Simulation summary

formula  space group  system  theory  remark  result  experimental value
AgLi5AlSn  R3m  -1.6% uniaxial strain along [0001]  PET-OMAD-S (machine-learned potential)  -  atomic volume 16 A^3/atom  -
Ba$_{2}$Ru$_{2}$N$_{3}$F$_{3}$  No. 42  -  DFT (LDA)  -  D(E) averaged from about 0.2 eV below to about 0.2 eV above E$_{F}$ 0.193 states/eV per atom  -
GeSc2Se4  -  sheet, -1.5% biaxial strain in its plane  r²SCAN+rVV10  doubtful  valence band maximum below the vacuum level 5.4 eV  -
Ge$_{2}$As$_{2}$Te$_{5}$  No. 164  -  rev-vdW-DF2  -  a 4.149 Å; lattice constant c 16.68 Å; crystallographic density D$_{x}$ 6.231 g/cc; mean nearest-neighbor separation 2.915 Å; d$_{min}$(As–first shell) 2.857 Å; largest As–ligand distance in the first coordination shell 3.028 Å  a = 4.084, c = 17.01 Å (trigonal), density = 6.3 g/cm³ (trigonal, X-ray density)
TaOS  No. 31  -  DFT-PBEsol  -  heat of formation -1.7 eV/atom  -
Zr$_{2}$SnPtSe$_{8}$  -  freestanding sheet  DFT-HSE06  -  computed direct band gap 0.932 eV  -
Al$_{4}$P$_{3}$As  No. 38  +2% (001) biaxial strain, out-of-plane dimension fixed  GW (G₀W₀@PBE)  -  computed direct band gap 2.122 eV  -
L10 NiFe  -  +0.8% [001] uniaxial strain  DFT-PBE  -  net spin moment 1.6 μ_B/atom  unstrained NiFe (alloy, Fm-3m): saturation moment per atom = 1.64 μB (magnetic induction)